First-principles data

Al$_{2}$MoTi [No. 44] by WC → calculated band gap 0.00 eV
VCl2 [C2/m], +4.5% shear strain between [010] and [001] by HISS → calculated band gap 5.44 eV
SnSe$_{2}$ [No. 122], uniaxial strain ε = -1.5% along [110] by PBEsol (remark: doubtful: it relaxed to a cell whose proportions differ from the given one's by over 8%) → calculated band gap 0.95 eV [experiment: unstrained SnSe2 (1T layered hexagonal (trigonal), P-3m1): band gap 1.0 eV (optical absorption)]
Al$_{4}$Pt [No. 166] by PBEsol+SOC → density of states within about 0.2 eV of the Fermi level 0.394 states/eV per atom
Al$_{3}$GaAsSb$_{3}$ [No. 38], 2 GPa by PBEsol → lowest optical phonon at the zone centre (negative if imaginary) 39.71 cm⁻¹
PtO [P42/mmc] by r2SCAN → density of states within about 0.4 eV of the Fermi level 0.215 states/eV per atom, shear modulus (Hill average) 43.62 GPa, Young's modulus (Hill average) 122.5 GPa, elastic constant C11 282.6 GPa, elastic constant C12 132.6 GPa, elastic constant C13 190.8 GPa
Al$_{2}$InGaO$_{6}$ [No. 164] by HSE06+BSE → refractive index at 589 nm with excitons 1.954
Rh$_{2}$Ba$_{2}$Si$_{3}$Ge$_{3}$ [No. 5] by r2SCAN (remark: without LO-TO splitting) → highest zone-center phonon frequency 329 cm⁻¹